| crystal | space group | system | observed | theory | remark | result |
|---|---|---|---|---|---|---|
| yttrium oxyorthogermanate | P2_1/c, monoclinic | at 300 K | - | DFT (r2SCAN) | - | cubic forces at classical thermal displacements percent of harmonic 15; four phonon percent of heat carrying phonons scattering 6; tunnelling percent of conductivity 12 |
| LaGaOS2 | Pbcm, orthorhombic | - | - | DFT (r2SCAN) | - | energy of formation -2.2 eV/atom |
| spinel zinc gallate | Fd-3m, cubic | at 300 K | thermal conductivity = 22.1 W/(m K) (single crystal, 295 K, laser flash diffusivity) | DFT (r2SCAN) | - | lattice thermal conductivity 24 W/(m K); isotopically pure lattice thermal conductivity 24 W/(m K); lattice thermal conductivity in 100 nm grains 9.8 W/(m K); lattice thermal diffusivity 7.9 mm²/s; isochoric heat capacity 3.03 MJ/(m³ K); heat capacity weighted anharmonic linewidth percent of frequency 1.5 |
| Ca4Mn3O3(BO3)3(CO3) | P63 | - | density = 3.44 g/cm³ (gaudefroyite, calculated from cell, Mn-deficient composition, X-ray) | r²SCAN+U | - | energy above hull 0.0 meV/atom; density 3.52 g/cm³ |
| MgZnSn2As4 | I-4 | - | - | r²SCAN + spin-orbit coupling | The undoped crystal's own electrons and holes change the coefficient by 10 μV/K or more up to 10¹⁹ per cm³ at 900 K, and the second set's often at heavier doping and lower temperature too. Those values hang on the gap, and on giving electrons and holes the same relaxation time. r2SCAN usually makes a gap too narrow. HSE06 gives these bands a gap of 0.93 eV | undoped Seebeck coefficient (a, 300 K) -752 μV/K; undoped Seebeck coefficient (a, 600 K) -358 μV/K; undoped Seebeck coefficient (a, 900 K) -234 μV/K; undoped Seebeck coefficient (c, 300 K) -742 μV/K; undoped Seebeck coefficient (c, 600 K) -349 μV/K; undoped Seebeck coefficient (c, 900 K) -217 μV/K |
| Ca2TiO(PO4)2 | Cc, monoclinic | - | - | DFT (r2SCAN) | - | elastic constant (C44) 54.8 GPa; elastic constant (C55) 59.7 GPa; elastic constant (C66) 18.9 GPa; elastic constant (C15) -20.8 GPa; elastic constant (C25) 8.7 GPa; elastic constant (C35) 15.2 GPa |
| LaCoN3 | P-1, triclinic | - | - | DFT (r2SCAN) | - | vibrational free energy (50 K) 75 meV/atom; vibrational free energy (100 K) 72 meV/atom; vibrational free energy (200 K) 59 meV/atom; vibrational free energy (298 K) 39 meV/atom; vibrational free energy (600 K) -59 meV/atom; vibrational free energy (1000 K) -242 meV/atom |
| SrAl2Ge2O8 | P-3, trigonal | at 600 K | - | DFT (r2SCAN) | - | lattice thermal conductivity (a) 2.6 W/(m K); lattice thermal conductivity (b) 2.6 W/(m K); lattice thermal conductivity (c) 2.1 W/(m K) |
| B2 ruthenium aluminide | Pm-3m, cubic | - | resistivity = 14.3 μΩ cm (polycrystal, 300 K, van der Pauw) | DFT (r2SCAN) | - | phonon-limited resistivity at 300 K 7 μΩ cm |
| chromium tantalate | I4_1md, tetragonal | at 300 K | - | r²SCAN+U | - | lattice thermal conductivity within one 100 nm grain (a) 7.6 W/(m K); lattice thermal conductivity within one 100 nm grain (b) 7.6 W/(m K); lattice thermal conductivity within one 100 nm grain (c) 9.4 W/(m K) |
| NbS | P-6m2 | - | - | DFT (r2SCAN) | - | superconducting gap 0.62 meV; gap spread 76 %; London penetration depth 41 nm; coherence length 130 nm; Sommerfeld coefficient with phonon enhancement 4.8 mJ/(K² mol of formula units); states of both spins at Fermi level 0.64 per eV per atom |
| CdZnSi2As4 | I-4, tetragonal | holes | - | r²SCAN + spin-orbit coupling | - | highest power factor over relaxation time (300 K) 11 ×10¹⁰ W/(m K² s); highest power factor over relaxation time (600 K) 38 ×10¹⁰ W/(m K² s); highest power factor over relaxation time (900 K) 66 ×10¹⁰ W/(m K² s) |